NiCu3Al6 (P3m1) was studied in r2SCAN meta-GGA, where its atomic volume equals 14.2 A^3/atom.
Within r2SCAN meta-GGA, gamma-sodium molybdate is found to have an atomic volume of 14.9 A^3/atom. In experiments on Na2MoO4 (Fd-3m), the volume is 13.50 Å³/atom (298 K, diffraction).
VIr2Pt (P4/mmm) was studied in r2SCAN meta-GGA, where its Ir–Pt nearest-neighbor distance equals 2.70 Å and its V–Ir nearest-neighbor distance equals 2.70 Å.
rosiaite-type calcium metaantimonate was studied in HSE06 hybrid DFT, where its theoretical direct gap Eg^dir equals 5.10 eV, its theoretical energy gap including spin-orbit interaction equals 4.79 eV and its theoretical SOC-corrected minimum direct gap equals 5.11 eV. In the lab, CaSb2O6 (P-31m) shows a band gap of 3.6 eV (layered structure).
Ag5Au (P-62m) was studied in r2SCAN meta-GGA, where its intensity reflection coefficient at 450 nm equals 79 %, its intensity reflection coefficient at 550 nm equals 90 %, its intensity reflection coefficient at 633 nm equals 92 % and its intensity reflection coefficient at 650 nm equals 92 %.
Within r2SCAN+U shifted to the HSE06 gap, Ca2Cr2O7 (C2/m) is found to have a refractive index n (λ → ∞) of 2.30, an electronic part of the relative permittivity (εel) of 5.27, a real part of the complex refractive index at 589 nm of 3.10, an optical birefringence (λ → ∞) of 0.841, a birefringence at 589 nm of 2.328 and a photon energy at which the direct absorption coefficient reaches 1 μm⁻¹ of 2.22 eV.
Within r2SCAN meta-GGA, YScCu4 (Immm) is found to have an intensity reflection coefficient at 450 nm of 44 %, an intensity reflection coefficient at 550 nm of 61 %, an intensity reflection coefficient at 633 nm of 77 % and an intensity reflection coefficient at 650 nm of 78 %.
Within r2SCAN meta-GGA, Co4ZnGa5 (P4/mmm) is found to have an EFG Vzz (Zn) of -1.21 ×10²¹ V/m², a η of the EFG at Zn of 0.00, a magnitude of e²qQ/h at the Zn site of 3.58 MHz and a highest ν_NQR(Zn) of 1.07 MHz.
Cu5Al (P-62m) was studied in r2SCAN meta-GGA, where its Cu 3d electron count per atom (filled states) equals 9.8, its centre of gravity of the occupied Cu 3d states with respect to the Fermi energy equals -3.34 eV, its Al 3p electron count per atom (filled states) equals 2.9 and its centre of gravity of the occupied Al 3p states with respect to the Fermi energy equals -4.02 eV.
Within r2SCAN + spin-orbit coupling, NaLiTlBr3 (P21/m) is found to have a valence-band spin splitting of 0.00 meV, a spin-splitting parameter α of the valence band of 0.00 eV Å, a conduction-electron spin splitting of 0.00 meV and a SOC-induced spin-splitting parameter α (conduction band) of 0.00 eV Å.
Within r2SCAN meta-GGA, Pd2Ag2Al (I4/mmm) is found to have an E_f of -0.50 eV per atom.
Ba2PdBi6 (P-3m1) was studied in r2SCAN+rVV10, where its Ba-5d N(EF) per eV per Ba atom equals 0.60, its Pd-4d N(EF) per eV per Pd atom equals 0.43, its Bi-6s N(EF) per eV per Bi atom equals 0.067 and its Bi-6p N(EF) per eV per Bi atom equals 0.74.
Cu2SnSeS2 (Cmc21) was studied in HSE06 hybrid DFT, where its theoretical VBM–CBM gap equals 0.60 eV.
Ni3C (R-3c) was studied in r2SCAN meta-GGA, where its C11 equals 302 GPa, its C12 equals 184 GPa, its C13 equals 169 GPa, its C33 equals 304 GPa, its C44 equals 95.3 GPa and its C14 equals -22.8 GPa.
Within r2SCAN meta-GGA, Sr2MgNi3Sn4 (P-4m2) is found to have an interband contribution to ε2 at 0.5 eV of 57, an interband contribution to ε2 at 0.75 eV of 32, an interband contribution to ε2 at 1 eV of 24, an interband contribution to ε2 at 1.25 eV of 19, an interband contribution to ε2 at 1.5 eV of 15 and an interband contribution to ε2 at 2 eV of 9.7.
Within r2SCAN+rVV10, La3Se4 (I-43d) is found to have a Drude plasma frequency of 2.06 eV, a √⟨v_F²⟩ of 2.04 ×10⁵ m/s and a λ × ρ0 of 25.4 ×10⁻¹⁶ Ω m².